Simulation summary

tetragonal antimony tritelluride (Sb2Te3) in I41md, tetragonal, constrained to the In2Te3 lattice by DFT-r2SCAN (remark: without LO-TO splitting) → highest Γ-point phonon frequency 148 cm⁻¹; vs experimental value: unstrained Sb2Te3 (rhombohedral, R-3m): highest zone-centre phonon 165 cm⁻¹ (Raman spectroscopy)
LaFCl2 in P63/mmc by PBEsol+D3 (remark: without LO-TO splitting) → highest Γ-point phonon frequency 353 cm⁻¹